DFT results

formula  space group  functional  mean atomic volume [Å^3/atom]  experiment
AlMnCu$_2$ Heusler alloy  No. 225  r2SCAN  12.9  volume 13.17 Å³/atom (diffraction)
IrThP  No. 187  r2SCAN  19.9  -
trirutile WNbLiO$_6$  -  r²SCAN+D4  11.2  volume 11.29 Å³/atom (diffraction)
ZnV$_2$O$_6$ (zinc metavanadate)  No. 38  r2SCAN  11.3  ZnV2O6 (C2): volume 11.07 Å³/atom (diffraction)
RaSrPt2  P-6m2  r2SCAN  30.0  -
Pb2ScSbO6  P312  HSE06  23.3  -
Ca$_2$Ba$_2$CTe$_2$  No. 139  r²SCAN+rVV10  31.9  -
Tl$_3$Pd$_2$Sr  No. 191  r2SCAN  24.6  -
Sb2SiO5  C2/c  PBEsol  17.0  -
NbSCl  P63mc  r²SCAN+rVV10  19.4  -
Ti$_2$Te$_3$Se$_3$O$_{16}$  No. 148  HSE06  14.9  -
PdCs$_2$As$_2$  No. 63  r²SCAN+rVV10  33.1  -
Ba3La2Ge3  P63/mcm  r2SCAN  35.3  -
MoSeS (molybdenum sulfide selenide)  No. 187  HSE06+D3  17.9  -
Li2TiWO6  R3  PBEsol  10.0  -
Ni$_2$CsSb$_2$  No. 12  r2SCAN  27.5  -